DFT results

* hexagonal cadmium selenide: PBE+D3 lattice constant a 4.322 Å, lattice constant c 7.062 Å [experiment: a = 4.3, c = 7.02 Å (hexagonal, single crystal)]
* cubic Laves phase ScIr$_{2}$: revTPSS lattice constant a 7.330 Å [experiment: a = 7.348 Å (C15)]
* potassium hexaboride (KB$_{6}$) (Pm$\bar{3}$m): DFT-r2SCAN lattice constant a 4.214 Å [experiment: a = 4.233 Å (cubic)]
* Na2WO4 (Fd-3m): r2SCAN0 lattice constant a 9.051 Å [experiment: a = 9.122 Å (cubic spinel, ceramic, 300 K, powder XRD)]
* rock salt ytterbium arsenide: optB88-vdW lattice constant a 5.788 Å [experiment: a = 5.698 Å (NaCl type)]
* spinel CdCr2S4 (Fd-3m): HSE06+D3 (remark: D3 may have made this false) lattice constant a 10.147 Å [experiment: a = 10.21 Å (spinel)]
* RbBa$_{2}$P$_{5}$O$_{15}$ (Pc): BLYP lattice constant a 8.947 Å, lattice constant b 7.542 Å, lattice constant c 14.325 Å, cell angle β 128.55 degrees
* NaH3Se2O6 (P21/c): vdW-DF2 lattice constant a 5.830 Å, lattice constant b 5.050 Å, lattice constant c 11.778 Å, cell angle β 118.78 degrees
* cesium nitrate (CsNO$_{3}$) (P3$_{1}$): rVV10 lattice constant a 10.798 Å, lattice constant c 7.649 Å [experiment: a = 10.95, c = 7.716 Å (II (trigonal), 298 K)]
* zinc blende beryllium selenide (F$\bar{4}$3m): DFT (LDA) lattice constant a 5.082 Å [experiment: a = 5.139 Å (sphalerite, 298 K)]
* Sn4As3 (R-3m): vdW-DF3-opt2 lattice constant a 4.123 Å, lattice constant c 36.382 Å [experiment: a = 4.09, c = 36.06 Å (laitakarite type)]
* indium hydroxide (In(OH)$_{3}$) (R$\bar{3}$): vdW-DF3-opt2 lattice constant a 11.320 Å, lattice constant c 6.857 Å
* Ba3Er2P4S16 (Pbcn): vdW-DF3-opt2 lattice constant a 18.959 Å, lattice constant b 10.181 Å, lattice constant c 12.522 Å [experiment: a = 19.078, b = 10.241, c = 12.568 Å (293 K, diffraction, on the paper's own axes)]
* alpha-silver gallium oxide: revPBE lattice constant a 3.060 Å, lattice constant c 18.917 Å [experiment: a = 2.991, c = 18.555 Å (3-layer polytype, powder XRD)]
* Ca$_{5}$(BO$_{3}$)$_{3}$F (Cm): r2SCAN+D3 lattice constant a 8.097 Å, lattice constant b 15.979 Å, lattice constant c 3.518 Å, cell angle β 100.76 degrees [experiment: a = 8.129, b = 16.051, c = 3.539 Å (diffraction structure determination, on the paper's own axes)]
* uranium tetraboride (UB$_{4}$) (P4/mbm): LAK lattice constant a 7.139 Å, lattice constant c 4.037 Å [experiment: a = 7.066, c = 3.97 Å (tetragonal, X-ray diffraction)]